First-principles data

At the HSE06+D3(BJ) level, 3R-tantalum(IV) selenide (at 4 GPa) shows an average volume per atom of 19.3 Å³ per atom. In the lab, TaSe2 (P63/mmc) at ambient pressure shows a volume of 21.58 Å³/atom (diffraction).
At the HSE06 level, Y₂AgAsTe₂ [No. 119] shows an average volume per atom of 36.0 Å³ per atom.
At the SevenNet-0 (machine-learned potential) level, Co₂Ti₂Dy [No. 139] (-1.5% uniaxial strain along [100]) (remark: doubtful: it relaxed to a cell whose proportions differ from the given one's by over 8%) shows an average volume per atom of 16.7 Å³ per atom.
At the BEEF-vdW level, V4Nb [R-3m] (at 12 GPa) shows an average volume per atom of 13.6 Å³ per atom.
At the r2SCAN level, CoVSi [No. 186] shows an average volume per atom of 12.1 Å³ per atom. Experimentally, CoVSi (Pnma) has a volume of 12.23 Å³/atom (293 K, diffraction).
According to HSE06, Ti₃NbSi₄ [No. 6] has an average volume per atom of 14.7 Å³ per atom.
According to MACE-MPA-0 (machine-learned potential), In₃AlSc₂Se₆ [No. 8] has an average volume per atom of 25.4 Å³ per atom.
At the MS-B86bl level, scandium polonide [No. 194] (remark: doubtful: it relaxed to a cell whose proportions differ from the given one's by over 8%) shows an average volume per atom of 28.0 Å³ per atom. Experimentally, it has a volume of 26.50 Å³/atom (diffraction).